DFT results

At the PET-OMat-S+D3(BJ) (machine-learned potential) level, Hf3Si3N8 in No. 146 shows a C44 of 83.33 GPa, a Poisson's ratio from the Hill-averaged bulk and shear moduli of 0.275, a vL (polycrystal) of 5.890 km/s, a polycrystalline shear wave velocity of 3.282 km/s and a ΘD (elastic) of 481.1 K.
At the rSCAN level, NiCuAl2 in No. 187 (on the lattice of AgCuAl2) shows a DOS near EF (about ±0.2 eV) of 0.406 states/eV per atom.
According to DFT-PBE, NbWO4 in No. 31 (+2.4% biaxial strain in the (001) plane) has an average volume per atom of 11.9 Å3/atom.
According to SevenNet-l3i5+D3(BJ) (machine-learned potential), Sn2BrI3 in No. 156 (remark: without LO-TO splitting) has a highest Γ-point phonon frequency of 145 cm^-1.
At the DFT-PBE level, PdNi3Si8 in No. 123 shows a DOS near EF (about ±0.4 eV) of 0.309 states/eV per atom.
At the SevenNet-l3i5 (machine-learned potential) level, Mo3RuNi2Si3 in No. 156 (+0.5% biaxial strain in the (0001) plane) shows an average volume per atom of 15.0 Å3/atom.
At the DFT-PBE level, a two-dimensional (2D) nanosheet of GeBiSbTe4 (+1% biaxial strain in its plane) (remark: doubtful) shows an EA of 4.48 eV.
According to PET-MAD-S 1.6 (machine-learned potential), Sn3C2Ge in No. 156 has an arithmetic mean of the Voigt and Reuss shear moduli of 45.77 GPa, a Young's modulus (Voigt–Reuss–Hill average) of 117.2 GPa, a C11 of 148.7 GPa, a C12 of 50.81 GPa, a C13 of 52.70 GPa and a C33 of 195.0 GPa.
According to DFT-PBEsol, SrNi2Ge2 in No. 139 has a DOS near EF (about ±0.2 eV) of 0.647 states/eV per atom.
According to DFT-PBE, Bi2TiFeO6 in No. 38 has an average volume per atom of 15.6 Å3/atom.
According to DFT-PBE, Hf2ZrSnS8 in I-42m has an average volume per atom of 21.0 Å3/atom.
At the LAK level, WNi in No. 166 (remark: doubtful: it includes the strain energy of another functional's geometry) shows a ΔHf of 0.40 eV per atom.
Measurements on unstrained AlP (F-43m) find a static permittivity of 9.8 (compilation). At the DFT (LDA) level, zinc-blende AlP in F-43m (on the lattice of GaP) shows an ε(0) of 10.3.
At the DFT-r2SCAN level, Mg2AgCd in Fm-3m (at 8 GPa) shows an average volume per atom of 17.3 Å3/atom.
Experiment gives BaSnO3 (Pm-3m) a Poisson's ratio of 0.22 (ceramic, 298 K, 95% dense, derived from measured E and G), a longitudinal speed of sound of 6.373 km/s (polycrystal, 95% dense, ultrasonic pulse-echo), a transverse speed of sound of 3.81 km/s (at 95% of the theoretical density, at room temperature, by ultrasonic pulse-echo, on a sintered polycrystal) and a Debye temperature of 522 K (cubic, ceramic, from elastic constants). At the DFT-PBEsol level, cubic BaSnO3 in No. 221 shows a Poisson's ratio from the Hill-averaged bulk and shear moduli of 0.234, a vL (polycrystal) of 6.246 km/s, a polycrystalline shear wave velocity of 3.682 km/s and a ΘD (elastic) of 502.3 K.
At the DFT-PBE level, Ba2BiTaO6 in P4/mmm shows an average volume per atom of 16.4 Å3/atom.